Computed values

crystal & space group & case & functional & remark & result & experiment \\
\hline
HgNa$_{3}$ & Fm-3m & at p = 4.5 GPa & PET-OMat-S (machine-learned potential) & - & lowest ω$_{opt}$(Γ) (< 0 if imaginary) 95.26 1/cm & - \\
BiSbS$_{3}$ & C2/m & - & MACE-MPA-0 (machine-learned potential) & doubtful: it includes the strain energy of another functional's geometry & formation energy -0.23 eV per atom & - \\
SnSSe & P3m1 & with the lattice vectors of ZrSSe & rev-vdW-DF2 & - & bulk elastic modulus 44 GPa & - \\
α-cristobalite SiO$_{2}$ & P4$_{1}$2$_{1}$2 & - & CHGNet 0.3.0 (machine-learned potential) & - & volume per atom 15.5 Å³ per atom & volume 14.36 Å³/atom (301 K, diffraction) \\
Zr5S8Se2 & P-3m1 & on the lattice of Sn5S8Se2 & PBE+D3(BJ) & - & effective mass of electrons 0.65 m₀ & - \\
hexagonal close-packed Sn & - & at p = 3 GPa & BLYP & - & volume per atom 29.4 Å³ per atom & Sn (I41/amd) at ambient pressure: volume 27.06 Å³/atom (298 K, diffraction) \\
PbGeSSe & Pmc2$_{1}$ & - & LDA & - & m$_{h}$* (harmonic average over directions) 0.476 m₀ & - \\
CaCu5-type Co$_{5}$La & - & +1% uniaxial deformation along [1-100], cell otherwise fixed & PBEsol & - & DOS near E$_{F}$ (about ±0.2 eV) 1.590 states/eV per atom; degree of spin polarisation around E$_{F}$ -79.77 %; max. atomic spin moment m$_{s}$ 1.498 μ_B; energy relative to the unstrained structure 0.670 meV atom⁻¹; stress along the uniaxial loading direction (positive for tension) 1.738 GPa & unstrained Co5La (P6/mmm): ordered moment 1.6 μB (for Co, 293 K, time-of-flight neutron powder diffraction) \\
CdO & P4/nmm & - & r2SCAN+rVV10 & without LO-TO splitting & highest optical phonon frequency at Γ 463 1/cm & CdO (rocksalt, Fm-3m): highest zone-centre phonon 262 cm⁻¹ (infrared measurements) \\
Cr$_{2}$CuK$_{3}$O$_{8}$ & P-3m1 & - & PET-OMat-S+D3(BJ) (machine-learned potential) & - & lowest ω$_{opt}$(Γ) (< 0 if imaginary) 64.58 1/cm & - \\
Ga$_{2}$MgS$_{2}$Se$_{2}$ & C2 & - & PBEsol & - & density 3.930 g cm⁻³; average nearest-neighbour interatomic distance 2.348 Å; lattice parameter along the a axis 7.832 Å; unit-cell parameter b 10.40 Å; cell parameter along the c axis 5.526 Å; lattice parameter β (conventional cell) 133.6 degrees & - \\
SnSc$_{2}$O$_{5}$ & Pnma & - & PBE & - & m$_{h}$* (harmonic average over directions) 3.947 m₀ & - \\